Simulation summary

NiPt [Pmma, no. 51], external pressure of 9 GPa; PBEsol+DMFT; calculated electronic band gap 0.00 eV; vs experimental value: Pt0.5Ni0.5 (alloy, disordered fcc, Fm-3m) at ambient pressure: band gap = 0 eV (a metal, no gap)
LiSr2AuO4 [P4/mmm, no. 123], biaxially strained by -1% in the (001) plane; PBEsol; mean atomic volume 13.5 Å³ per atom
AgZn2GaS4 [Aem2, no. 39]; MACE-MPA-0 (machine-learned potential); bulk modulus K 65 GPa
Na2O [P63/mmc]; HSE06 (remark: doubtful: it relaxed to a cell whose proportions differ from the given one's by over 8%); mean atomic volume 24.9 Å³ per atom; vs experimental value: Na2O (Fm-3m): volume = 14.25 Å³/atom (diffraction)
Ag4Hf2Se5S [Pm, no. 6]; PBEsol; volumetric mass density 6.841 g/cm³; avg. NN distance rNN 2.545 Å; cell length a 7.161 Å; lattice parameter b 3.761 Å; lattice parameter c 10.96 Å; interaxial angle β in the conventional cell 92.21 °
rubidium dichloroiodate [P63/mmc, no. 194]; SOGGA11; c11 8.89 GPa; c12 5.24 GPa; c13 7.49 GPa; c33 17.66 GPa; c44 -0.58 GPa
BaRhTeO6 [P312, no. 149]; r2SCAN; calculated electronic band gap 0.00 eV
C10H14O4Pt [P-1, no. 2], external pressure of 2 GPa; rVV10; frequency of the lowest Γ-point optical mode (negative values denote imaginary frequencies) 43.83 cm^-1
Cs4PtO4 [C2/m], +3% biaxial strain in the (001) plane; OFR2; D(E) averaged from about 0.2 eV below to about 0.2 eV above EF 1.411 states/eV per atom
Mn4FePtNi4 [P4mm], -0.8% biaxial strain in the (001) plane; PBEsol; strain along the (001) plane normal 1.517 %
BaLaPt4 [F-43m, no. 216]; HSE12; calculated electronic band gap 0.00 eV
NiCuAl2 [Cmme, no. 67]; r2SCAN+rVV10; mean atomic volume 12.4 Å³ per atom
Mn2Ga2Si [P-3m1, no. 164], ε_biax = -3% in the (0001) plane, all other strains zero; LDA; calculated electronic band gap 0.00 eV
CaBi2NbO6 [R3, no. 146]; r2SCAN; mean atomic volume 14.4 Å³ per atom
Sc3FeO6 [Cmc21, no. 36], spin-unpolarized; LAK (remark: doubtful: it includes the strain energy of another functional's geometry); E − EFM (reference started ferromagnetic) 2729 meV per Fe atom
sphalerite (zinc monosulfide); CAM-B3LYP; calculated electronic band gap 6.12 eV; vs experimental value: band gap = 3.6 eV (sphalerite, at Γ)
Ti2MnFe [P4/mmm, no. 123], P4/mmm site ordering, fraction of unlike pairs = 67%; LDA; magnetization M 0.00 μB per atom
VSn2PtS8 [P-3m1, no. 164], FM; r2SCAN; magnetization M 0.08 μB per atom
Mo3Co2Cu3 [R32, no. 155], lattice parameters set to Mo3Ir2Cu3 values; r2SCAN+rVV10; calculated electronic band gap 0.00 eV
Heusler-type trimanganese silicide; MACE-MPA-0 (machine-learned potential); mean atomic volume 10.9 Å³ per atom; vs experimental value: volume = 11.67 Å³/atom (diffraction)
CuAl [Cmcm, no. 63]; N12; mean atomic volume 13.5 Å³ per atom; vs experimental value: CuAl (C2/m): volume = 14.03 Å³/atom (diffraction)
AgCuPS4 [I-4, no. 82], biaxially strained by +0.75% in the (001) plane; r2SCAN; mean atomic volume 21.6 Å³ per atom
Zn3SiGe2C3S3 [P31c, no. 159]; HSE06@PBE; calculated electronic band gap 2.51 eV
xenon [Im-3m, no. 229]; r2SCAN+D3(BJ); total energy with respect to the face-centered cubic phase 7.91 meV per atom
CdMg3Se2Te2 [R3m, no. 160]; MACE-MPA-0 (machine-learned potential); formation energy -0.92 eV atom⁻¹
Sc6AsN5 [P31m, no. 157]; PBEsol; conduction-band effective mass 1.11 m0
C22H18O2 [P-1, no. 2], external pressure of 3 GPa; r2SCAN+D3(BJ); mean atomic volume 7.8 Å³ per atom; vs experimental value: C22H18O2 (P-1) at ambient pressure: volume = 9.35 Å³/atom (100 K, diffraction)
C7H5NO5 [P-1, no. 2]; r2SCAN+D3(BJ); mean atomic volume 9.6 Å³ per atom; vs experimental value: volume = 10.21 Å³/atom (298 K, diffraction)
CuScSeTe [R3m, no. 160]; HSE06; calculated electronic band gap 0.68 eV
Mg2Cd3S3Se2 [Imm2, no. 44], [001] axis strained uniaxially by +1%; HSE06; mean atomic volume 25.7 Å³ per atom
IrCo4Ag [P3m1]; r2SCAN; magnetization M 1.30 μB per atom
C18H12N2O2 [P-1]; rVV10; conduction-band effective mass 4.04 m0